Calculated properties

We ran HSE06 on Cu2MgAl2Te5 [C2] and found that its calculated direct gap Eg^dir is 2.23 eV.

When RbMg2Se2Br [Pmc2_1, orthorhombic] is calculated with r2SCANh, the calculated direct gap Eg^dir is 3.89 eV and the ρ is 3.40 g/cm³.

We ran HSE06 on Pb2Sn3Te5 [R-3m, rhombohedral] and found that its calculated direct gap Eg^dir is 0.61 eV.

When rock salt RbH [Fm-3m, cubic] is calculated with HSE06, the calculated direct gap Eg^dir is 3.91 eV, the ρ is 2.63 g/cm³ and the energy relative to competing phases is -75 meV per atom. In experiments on RbH (Fm-3m), the optical gap is 4.91 eV (at an unstated temperature, by optical transmission) and the density is 2.59 g/cm³ (298 K).

We ran HSE06 on AgCd2GaO4 [I-42m, tetragonal] and found that its calculated direct gap Eg^dir is 1.26 eV, its ρ is 6.47 g/cm³ and its energy relative to competing phases is 28 meV per atom.

When Tl3SbSe4 [I-43m, cubic] is calculated with HSE06, the calculated direct gap Eg^dir is 1.29 eV and the calculated fundamental gap including spin–orbit effects is 0.94 eV.

When LiLaSiS4 [Ama2] is calculated with HSEsol, the calculated direct gap Eg^dir is 3.50 eV, the ρ is 3.37 g/cm³ and the energy relative to competing phases is -22 meV per atom. Experiment gives it a band gap of 3.71 eV.

When RbAlF4 [P4/mbm, tetragonal] is calculated with r2SCAN0, the calculated direct gap Eg^dir is 11.12 eV, the ρ is 3.88 g/cm³ and the energy relative to competing phases is -18 meV per atom.

We ran r2SCAN0 on BeSiF6 [Fm-3m, cubic] and found that its calculated direct gap Eg^dir is 12.15 eV and its ρ is 3.18 g/cm³.

We ran r2SCAN on CoPtF6 [R-3, rhombohedral] and found that its calculated direct gap Eg^dir is 1.45 eV.

When Li2(N3)Br [Ibam, orthorhombic] is calculated with PBE, the calculated direct gap Eg^dir is 4.18 eV.

When BaZn(BF4)F3 [P2_1, monoclinic] is calculated with HSE06, the calculated direct gap Eg^dir is 8.15 eV.